Simulation summary

Mo3GeSi5 (space group I4mm) was studied in SevenNet-l3i5 (machine-learned potential), where its ΔH_f equals -0.4 eV atom⁻¹. InNiAuAg (space group P3m1) was studied in DFT-PBEsol, where its ΔH_f equals 0.1 eV atom⁻¹. Fe3LiC (space group Pm-3m) was studied in SevenNet-l3i5 (machine-learned potential), where its ΔH_f equals 0.1 eV atom⁻¹. Within MACE-MPA-0+D3(BJ) (machine-learned potential), GdSbO4 (space group I41/a) is found to have a ΔH_f of -2.6 eV atom⁻¹. Within DFT-r2SCAN, GaCdZn6Ca8 (space group Cmmm) is found to have a ΔH_f of -0.3 eV atom⁻¹. C6H2I4 (space group P21/c) was studied in rVV10, where its ΔH_f equals 0.0 eV atom⁻¹. GaIrRuMn (space group R3m) was studied in SevenNet-l3i5 (machine-learned potential), where its ΔH_f equals -0.4 eV atom⁻¹. In2CoSc3 (space group P4/mmm) was studied in WC (remark: doubtful: it includes the strain energy of another functional's geometry), where its ΔH_f equals -0.5 eV atom⁻¹. 1T-NbSe2 (space group P-3m1) was studied in DFT (LDA) (remark: doubtful: it includes the strain energy of another functional's geometry), where its ΔH_f equals -0.9 eV atom⁻¹. Within DFT-r2SCAN, Y6Te2S (space group C2/m) (remark: doubtful: the cell's symmetry or starting geometry may have kept it from a lower structure) is found to have a ΔH_f of -1.1 eV atom⁻¹. Al4NiCoIr2 (space group P4mm) was studied in DFT-HSE06, where its ΔH_f equals -0.9 eV atom⁻¹. Within RPA@r2SCAN, ZnNiAs (space group P4/nmm) is found to have a ΔH_f of -0.3 eV atom⁻¹. Within DFT-r2SCAN, W2Ru3Ni (space group Cm) is found to have a ΔH_f of 0.2 eV atom⁻¹. Within MS2, Ta2MoWCo8 (space group P-4m2) (remark: doubtful: it includes the strain energy of another functional's geometry) is found to have a ΔH_f of -0.1 eV atom⁻¹. Ge2CdS2Te (space group P-3m1) was studied in DFT-HSE06 (remark: doubtful: it includes the strain energy of another functional's geometry), where its ΔH_f equals -0.2 eV atom⁻¹. Within DFT-r2SCAN, Sn6AlGa2N3 (space group C2/m) is found to have a ΔH_f of 0.4 eV atom⁻¹. ReAgO4 (space group I41cd) was studied in r2SCAN+D3(BJ), where its ΔH_f equals -1.4 eV atom⁻¹. As measured, ReAgO4 (I41/a) has a formation enthalpy of -176 kcal/mol, or -1.27 eV/atom (298 K). BiBaSe2F (space group P4/nmm) was studied in DFT-PBEsol, where its ΔH_f equals -1.7 eV atom⁻¹. V2SnHf2S10 (space group P-3m1) was studied in r2SCAN+rVV10, where its ΔH_f equals -1.3 eV atom⁻¹. SnGeSi (space group P-3m1) was studied in SevenNet-l3i5 (machine-learned potential), where its ΔH_f equals 0.1 eV atom⁻¹. Within DFT-PBEsol, Zn2CdMgTe4 (space group I-4m2) is found to have a ΔH_f of -0.3 eV atom⁻¹. Within PET-MAD-S 1.6 (machine-learned potential), Sb4GaN4As (space group I-4m2) is found to have a ΔH_f of 0.5 eV atom⁻¹. CuCs2Cl3Br (space group I4mm) was studied in r2SCAN+D3(BJ), where its ΔH_f equals -1.6 eV atom⁻¹. Within MS2, BiIn (space group P63/mmc) (remark: doubtful: it includes the strain energy of another functional's geometry) is found to have a ΔH_f of 0.1 eV atom⁻¹. Within MACE-MPA-0 (machine-learned potential), Sn5Ge2Pb3 (space group R3m) is found to have a ΔH_f of 0.2 eV atom⁻¹. Within AM05, BaSrScRuO6 (space group F-43m) (remark: not the ground state; doubtful: it includes the strain energy of another functional's geometry) is found to have a ΔH_f of -2.7 eV atom⁻¹. Within PET-OMAD-S (machine-learned potential), InRb2H5 (space group P4/mmm) is found to have a ΔH_f of -0.1 eV atom⁻¹. Within MS1, thortveitite-type In2Si2O7 is found to have a ΔH_f of -2.3 eV atom⁻¹. Within PET-OMat-S (machine-learned potential), Cu2Ni3Co3Nb4 (space group Pm) is found to have a ΔH_f of -0.1 eV atom⁻¹. Within OFR2, TiWSe4 (space group Cmmm) is found to have a ΔH_f of -0.6 eV atom⁻¹. Within PET-OMat-S (machine-learned potential), Au2Pd2SnBi (space group Cmcm) is found to have a ΔH_f of -0.2 eV atom⁻¹. Within SevenNet-l3i5 (machine-learned potential), M'-TaYO4 (space group P2/c) is found to have a ΔH_f of -3.3 eV atom⁻¹. As measured, it has a formation enthalpy of -2067 kJ/mol, or -3.571 eV/atom (M' monoclinic, powder, 298 K, oxide melt solution calorimetry with literature oxide enthalpies).